Task: estimate the PBE result for Er4FeGe (P4/mcc).
Answer: cell parameter a 6.966 Å and c 5.954 Å

Q: What does PBEsol give for α-GeTe (R3m) (+0.5% uniaxial strain along [11-20])?
A: The cell parameter a is 4.164 Å, the c is 10.45 Å, the calculated density is 6.338 g/cm³, the average nearest-neighbor distance is 2.828 Å, the shortest Ge–neighbor distance in the first coordination shell is 2.828 Å and the maximum distance from Ge to its first-shell neighbors is 3.125 Å.
Experimentally, unstrained GeTe (R3m) has a = 4.162, c = 10.672 Å (polycrystal, 295 K, XRD) and a density of 6.2 g/cm³.

Task: estimate the PBE result for TaNb6N7 (P-6m2) (biaxial ε_∥ = +1.2%, (0001) plane).
Answer: cell parameter a 2.994 Å, c 20.11 Å, calculated density 8.893 g/cm³, average nearest-neighbor distance 2.246 Å, shortest Nb–neighbor distance in the first coordination shell 2.246 Å and maximum distance from Nb to its first-shell neighbors 2.255 Å

Q: What does PBEsol give for Ba2ZrTiO6 (Amm2) (-1.5% biaxial strain in the (001) plane)?
A: The cell parameter a is 7.942 Å, the b is 5.745 Å, the c is 5.933 Å, the calculated density is 6.254 g/cm³, the average nearest-neighbor distance is 2.105 Å and the shortest Ba–neighbor distance in the first coordination shell is 2.777 Å.

Q: What does PBE+U give for Li2CrSiO5 (Pmn21)?
A: The cell parameter a is 6.522 Å, the b is 4.481 Å and the c is 6.282 Å.

Q: What does PBEsol give for β-cobalt metal?
A: The cell parameter a is 3.476 Å, the calculated density is 9.323 g/cm³ and the average nearest-neighbor distance is 2.458 Å.
Experiment gives Co (Fm-3m) a = 3.54 Å (γ, fcc, high-temperature phase) and a density of 8.8 g/cm³ (fcc, 298 K).

Task: estimate the PBE+D3(BJ) result for Ga4TeSeS2 (P3m1) (-2% uniaxial strain along [1-100]).
Answer: cell parameter a 3.725 Å, c 15.81 Å, calculated density 4.743 g/cm³, average nearest-neighbor distance 2.435 Å, shortest Se–neighbor distance in the first coordination shell 2.466 Å and maximum distance from Se to its first-shell neighbors 2.479 Å

Task: estimate the PBE+U result for Cr7Ag6O14 (R-3).
Answer: cell parameter a 7.988 Å and c 17.61 Å